CaBiO2Cl [P21/m, monoclinic] | r2SCAN+rVV10 | CBM effective mass 0.88 mₑ
K3BS3 [P21/c, monoclinic] | r2SCAN+rVV10 | calculated Eg 3.00 eV
TmPdGa2 [Cmcm, orthorhombic] | DFT-r2SCAN | ρ 9.67 g/cm3 | decomposition energy ΔEd (compound minus competing phases) -37 meV per atom | N(EF) 0.37 per eV per atom
Pd2GaAl [R-3, rhombohedral] | DFT-r2SCAN | net magnetic moment μ 0.00 μB per atom
GaP doped with magnesium to 4×10¹⁶ cm⁻³ and strained by −0.4% | effective-mass theory with HSE06 parameters and dopant level, in ionisation statistics | dopant freeze-out temperature 139 K
CrNiP [Pnma] | DFT-r2SCAN | site magnetic moment (max.) 2.83 μ_B | magnetisation μ0M 0.99 T | Fermi-level spin polarization magnitude 75 % | lowest energy among non-FM spin configurations, referenced to FM 69 meV per magnetic atom; vs lab value: net moment 0.272 μB/atom (with 9.7% by weight of a second CrNiP phase, at 4.2 K, from an Arrott plot of magnetisation, on a polycrystal)
zinc blende ZnPo | HSE06+D3 | enthalpy of formation -0.27 eV/atom
PrAuSi [P63/mmc, hexagonal] | DFT-r2SCAN (remark: 4f moments left out) | net magnetic moment μ 0.00 μB per atom
Rb2SiF6 [Fm-3m, cubic] | DFT-r2SCAN | ρ 3.51 g/cm3 | decomposition energy ΔEd (compound minus competing phases) -85 meV per atom | cohesive energy Ec 4.69 eV/atom; vs lab value: density 3.3383 g/cm³ (293 K)
Si: the Si(001) surface with 2 Br and 2 Si added, structure f9dd32 | PBEsol | energy relative to the starting structure -0.06 eV
EuSe2 [P4/nmm, tetragonal] | DFT-r2SCAN | net magnetic moment μ 2.11 μB per atom; vs lab value: EuSe2 (tetragonal, I4/mcm): saturation moment per atom 2.333 μB (single crystal, in a saturating field, 2 K, isothermal magnetisation)
Sc2Rh4PtB2Te [P4/mbm, tetragonal] | DFT-PBEsol | net magnetic moment μ 0.00 μB per atom
BaHCl [P4/nmm] | DFT-HSE06 | calculated lowest direct bandgap 4.36 eV
Ca2PbI6 [P-31m] | rev-vdW-DF2 | calculated lowest direct bandgap 3.23 eV
NdNiCuSi2(001) slab [I-4m2, tetragonal] | RPBE | RPBE-calculated nitrogen adsorption energy ΔE_N* -0.83 eV
LaMgSn(210) slab [Pnma, orthorhombic] | RPBE (remark: on (210), next to La and Mg) | activation barrier Ea for N2(ads) dissociation calculated with the RPBE functional 1.13 eV
Pr2Pd3Ge5 [Ibam, orthorhombic] | DFT-r2SCAN | ρ 8.32 g/cm3 | decomposition energy ΔEd (compound minus competing phases) -10 meV per atom | N(EF) 0.30 per eV per atom
La3CuGeSe7 [P63, hexagonal] | DFT-r2SCAN | bulk elastic modulus 55 GPa
Bi(IO3)2Cl [P-3, trigonal] | DFT-HSE06 | calculated lowest direct bandgap 3.68 eV
CsCaSb [P4/nmm], interstitial H | r2SCAN+rVV10, against HSE06's band edges | donor depth below Ec 1.30 eV | Hi acceptor level above the VBM 1.07 eV | distance of the deepest charge transition level from the closer band edge 1.07 eV
SbAsO4 [P21/m, monoclinic] | DFT-r2SCAN | net magnetic moment μ 0.00 μB per atom
Zn2P2S6(001) slab [C2/m, monoclinic] | band alignment in G0W0 (on r2SCAN's bands) | G0W0 ionization potential 7.20 eV | E_vac − E_CBM (G0W0, most stable face) 3.80 eV
LaErAl4 [F-43m] | DFT-r2SCAN (remark: 4f moments left out) | net magnetic moment μ 0.00 μB per atom
PbMn2O6 [P-31m] | r2SCAN+U | net magnetic moment μ 0.00 μB per atom